DFT results

crystal & space group & case & theory & remark & result & lab value \\
\hline
Tl₄MnSnF₁₂ & R-3m, #166 & +1% biaxial strain in (0001), no Poisson relaxation & r2SCAN meta-GGA & - & net spin moment 0.17 μB/atom & - \\
W₂VSe₄Te₂ & P3m1, #156 & - & vdW-DF-C09 & - & electronic DOS in a window of about ±0.2 eV centered on the Fermi energy 0.229 states/eV per atom; spin polarization near the Fermi level -13.95 %; maximum site-projected spin moment 0.837 Bohr magnetons & - \\
Mg₄IrPtAl₂ & P-6m2, #187 & external pressure of 6 GPa & mBEEF & - & electronic DOS in a window of about ±0.2 eV centered on the Fermi energy 0.418 states/eV per atom & - \\
CoPt₂Cu₂ & P-3m1, #164 & -1.2% uniaxial strain parallel to [0001] & GGA-PBEsol & doubtful & magnetocrystalline anisotropy energy (MAE, easy axis positive) 0.055 meV/atom; magnetocrystalline anisotropy energy density (positive for an easy axis) 0.684 MJ/m³ & - \\
MnPt₁₀ & C2/m, #12 & - & GGA-PBEsol & - & average volume per atom 14.8 A^3/atom & - \\
NbPt₂ & Fd-3m, #227 & - & GGA-PBEsol & doubtful: two programs disagree under PBEsol & elastic constant C11 390.9 GPa; νH 0.292; polycrystalline longitudinal sound velocity 5.177 km/s & - \\
NaCl-type KBr & - & -1.5% uniaxial strain parallel to [111] & r2SCAN meta-GGA & - & calculated minimum direct band gap 5.080 eV & unstrained KBr (Fm-3m): band gap 7.4 eV \\
TiMo2TaSi4 & Pmm2 & +1.2% biaxial strain in the (100) plane & r2SCAN meta-GGA & - & average of the two in-plane principal stresses (tension taken as positive) 3.219 GPa & - \\